Computed values

When Y4CoNi2Ga (Pmm2) is calculated with AM05, the density of states within about 0.4 eV of the Fermi level is 0.874 states/eV per atom.
When ordered ScTe0.5S0.5(11-20) surface (R3m) (thickness t = 3.8 Å) is calculated with WC, the work function is 3.67 eV.
When Cd1 Hg4 Se2 Te3 (I-4m2) is calculated with MACE-MPA-0 (machine-learned potential), the lowest optical phonon at the zone centre (negative if imaginary) is 21.74 cm⁻¹.
When Sr1 Tl1(110) surface (Pm-3m) (thickness t = 14.2 Å) is calculated with r²SCAN, the density of states within about 0.2 eV of the Fermi level is 0.593 states/eV per atom.
We ran MACE-MPA-0 (machine-learned potential) on the (10-11) surface of ZrCo6Si6 (P6/mmm) (11.0 Å film) and found that its surface energy is 2.05 J/m².
When neutral Y on the Te site (next to 4 Sr and 2 Y) in Sr4 Te5 Y1 (I4/m) (30-atom cell, chemical potentials of the pure elements) is calculated with MS-B86bl (remark: doubtful: it includes the strain energy of another functional's geometry), the formation energy is 7.67 eV.
We ran PET-OMAD-S (machine-learned potential) on Au1 Rh1 Zr1(110) surface (I4mm) (thickness t = 12.1 Å) and found that its surface energy is 1.39 J/m².
When Cu7 Ni3 (C2/m) is calculated with OFR2, the density of states within about 0.2 eV of the Fermi level is 0.624 states/eV per atom.
We ran r²SCAN on Ag3 Al2 Sr1 (P6/mmm) and found that its density of states within about 0.4 eV of the Fermi level is 0.446 states/eV per atom.
We ran MS0 on TaCo4 (I4/m) and found that its theoretical band gap is 0.00 eV.
When As6 Cd6 Ra1 Sr2 (P-31m) is calculated with GGA-PBEsol, the energy of mixing from RaCd2As2 and SrCd2As2 in the P-3m1 structure is 10.63 meV/atom.
When a Zr atom occupying a Ca lattice site in Ca6 Ir1 Sr2 (Fm-3m) (1 out of 24) is calculated with BLYP, the density of states within about 0.4 eV of the Fermi level is 0.866 states/eV per atom.
When Zr substituting for La in La2Zn4Ga3Sn (C222) (1 in 6) is calculated with SevenNet-l3i5 (machine-learned potential), the substitution energy is 1.80 eV.
When O2 V1(100) surface (P-1) (thickness t = 13.8 Å) is calculated with HSEsol, the theoretical band gap is 1.54 eV. When bulk O2 V1 (P-1) is measured, the band gap is 0.6 eV (infrared micro-reflectance and micro-ellipsometry).
We ran TM on B1 H3 Na1 (P-1) and found that its mean electron effective mass is 0.67 electron masses.
When Mg1 Ni1 Sc1(001) surface (Cmcm) (thickness t = 3.8 Å) is calculated with HSEsol, the theoretical band gap is 0.00 eV.
When the (001) surface of Y2FeC2 (C2/m) (22.5 Å film) is calculated with GGA-PBEsol, the mean distance to the nearest neighbour is 2.043 Å, the distance between the film's outermost nuclei is 21.17 Å and the shortest distance between two atoms is 1.762 Å.
We ran PBEsol+SOC on a S atom occupying an O lattice site (site 3 of 4) in Cu1 K6 O8 Si2 (P-1) (12.5% S-doped) and found that its net spin moment of the cell is 0.999 μB, its largest spin moment on one atom is 0.469 μB and its largest orbital moment on one atom, in size is 0.018 μB.
We ran WC on InAlPSb (P2221) and found that its theoretical widest gap near the Fermi level is 0.301 eV and its theoretical gap between filled and empty levels is 0.301 eV.
When Au6Ag2Ge (Cmmm) is calculated with TM (remark: doubtful: the cell's symmetry or starting geometry may have kept it from a lower structure), the density of states within about 0.4 eV of the Fermi level is 0.337 states/eV per atom.
When a two-dimensional (2D) nanosheet of Fe1 Mn1 S2 (P-4m2) (4L) is calculated with PBEsol+DMFT, the largest lasting moment of a d shell in the paramagnet is 2.680 μB and the largest instantaneous moment of a d shell is 3.157 μB.
When a neutral Al-on-Ca antisite in CaScPt2Al (I-4m2) (25-atom cell) is calculated with r²SCAN, the mean outward shift of the defect site's first shell of neighbours is -0.012 Å and the largest shift of a host atom is 0.188 Å.
We ran r²SCAN+D3(BJ) on neutral interstitial O in Pt1 Se8 Sn1 Zr2 (P3m1) (supercell size: 36 atoms) and found that its largest shift of a host atom is 2.571 Å.
When a neutral Ga-on-In antisite (site 1 of 4) in In4GaBAs6 (P1) (36-atom cell, from the pure elements) is calculated with LDA (remark: doubtful: it includes the strain energy of another functional's geometry), the formation energy is -0.27 eV.